Simulation summary

With HISS, we obtain for the neutral point defect Si_Ge (site 2 of 5) in orthorhombic Ge5Si4C (Imm2) (50-atom simulation cell) (remark: doubtful: the average over energy may be far from the value at the Fermi level itself, and can even change the other way) a DOS near E_F (about ±0.4 eV) of 0.009 states/eV per atom. Calculations on a neutral Ni-on-Sb antisite in Sr3Ni4Sb4 (I-42m) (33-atom cell) with r2SCAN meta-GGA yield an average outward breathing displacement of the defect's nearest neighbours of -0.074 Å and a max. displacement of host atoms of 0.365 Å. Calculations on orthorhombic SrZnO2 (strontium zincate) (Pna2_1) with HSE06 hybrid DFT yield a computed minimum direct band gap of 3.705 eV. Measurements on SrZnO2 (Pnma) find a band gap of 3.95 eV (nanostructure, optical absorption edge). Calculations on Ni substituting for Al in Mo3Al2C (P4132) (1 in 8) with r2SCAN meta-GGA yield a unit cell dimension a of 6.838 Å, an average nearest-neighbor distance at the 12-coordinate dopant site of 2.769 Å and a ΔV_atom/V_atom of -0.838 %.